First-principles data

Q: What does r2SCAN give for BiPb4SbBr2 in Imma, No. 74?
A: The E_f is -0.39 eV atom⁻¹.

Task: estimate the HSE06 result for ErCsSe2 in R-3m, No. 166 (constrained to the CsErS2 lattice).
Answer: largest single-site spin moment (m_max) 2.968 Bohr magnetons

Task: estimate the vdW-DF3-opt1 result for AlGaRh4Sc2 in P4/mmm, No. 123.
Answer: E_f -1.06 eV atom⁻¹

Q: What does optPBE-vdW give for Ir3Co4Ni in P4mm?
A: The E_f is 0.05 eV atom⁻¹.

Task: estimate the r²SCAN+D3(BJ) result for orthorhombic SiS2 in Ibam.
Answer: theoretical energy gap 3.14 eV

Task: estimate the MACE-MPA-0 (machine-learned potential) result for Be5Cd3S4Se4 in P3m1, No. 156 (P = 12 GPa).
Answer: volume 17.3 Å³ per atom

In the lab, unstrained Ni (fcc, Fm-3m) shows a saturation moment per atom of 0.6 μB.
Task: estimate the PBEsol result for hcp Ni (sheared by +0.75% between the [0001] and [1-100] axes).
Answer: magnetic moment per atom 0.67 μB/atom

Task: estimate the vdW-DF3-opt1 result for BiYTl2S4 in P2/m, No. 10 (constrained to the K2YBiS4 lattice).
Answer: theoretical direct band gap 1.301 eV

Task: estimate the PET-OMat-S (machine-learned potential) result for SnCo4Hf8Sb3 in Cm, No. 8.
Answer: volume 19.5 Å³ per atom

Task: estimate the HISS result for AgNi4Se8 in F-43m, No. 216 (+2.4% strain applied along the [111] axis).
Answer: theoretical energy gap 0.00 eV

Experimentally, Zr3N4 (I-43d) has a volume of 10.94 Å³/atom (diffraction).
Task: estimate the r2SCAN result for c-Zr3N4 in I-43d, No. 220.
Answer: volume 11.1 Å³ per atom

Q: What does MACE-MPA-0 (machine-learned potential) give for CoIr2W in Ama2, No. 40?
A: The bulk elastic modulus is 356 GPa.

Task: estimate the HSE06 result for Ba2IrO4 in I4/mmm (on the lattice of Sr2IrO4) (remark: doubtful: the cells may be in different spin or electronic states, so their differences needn't come from the stated change).
Answer: near-Fermi-level density of states (DOS, window half-width ≈ 0.2 eV) 0.331 states/eV per atom, Voigt–Reuss–Hill shear modulus 42.05 GPa, VRH Young's modulus 118.5 GPa, C11 276.8 GPa and C12 260.9 GPa

When unstrained ScPO4 (I41/amd) is measured, the volume is 10.43 Å³/atom (diffraction).
Q: What does MACE-MPA-0 (machine-learned potential) give for zircon-type ScPO4 (+1.6% strain applied along the [100] axis)?
A: The volume is 11.0 Å³ per atom.

Task: estimate the r²SCAN+rVV10 result for PbIn2F4 in I4/mmm, No. 139.
Answer: conduction-band effective mass 0.28 m0

Q: What does HSE06 give for HgLi2SiSSe3 in Cm, No. 8 (Cm site ordering, fraction of unlike pairs = 67%)?
A: The theoretical energy gap is 2.27 eV.

Task: estimate the HSE06 result for TlBa2SbO6 in Fm-3m, No. 225 ((001)-plane biaxial strain: -3%).
Answer: volume 14.3 Å³ per atom

Q: What does optB86b-vdW give for BeSe2 in Pnnm, No. 58?
A: The E_f is -0.31 eV atom⁻¹.

Task: estimate the r²SCAN+rVV10 result for Ga2Co2Se5 in P-3m1, No. 164 (constrained to the Mn2Ga2Se5 lattice).
Answer: near-Fermi-level density of states (DOS, window half-width ≈ 0.2 eV) 0.229 states/eV per atom, largest single-site spin moment (m_max) 1.253 Bohr magnetons and orbital magnetic moment of the most magnetic element 0.039 Bohr magnetons

Q: What does PBEsol give for PdIrHf2Si2 in Pmn21, No. 31?
A: The near-Fermi-level density of states (DOS, window half-width ≈ 0.4 eV) is 0.499 states/eV per atom and the relative energy E_rel (reference: P21/c ordering) is 7.369 meV per atom.

Q: What does MACE-MPA-0 (machine-learned potential) give for IrFeHf2 in P4/mmm, No. 123?
A: The volume is 16.6 Å³ per atom.

Q: What does SevenNet-0 (machine-learned potential) give for NiCuNaSe2 in Cm, No. 8?
A: The E_f is -0.47 eV atom⁻¹.

Task: estimate the rMS-RPBEl result for W8SiC3 in R-3m, No. 166.
Answer: volume 13.3 Å³ per atom

Task: estimate the LDA result for Bi4Sb2Se9 in Cm (remark: doubtful: the gap is so narrow that the bands may be crossed or inverted).
Answer: theoretical direct band gap 0.097 eV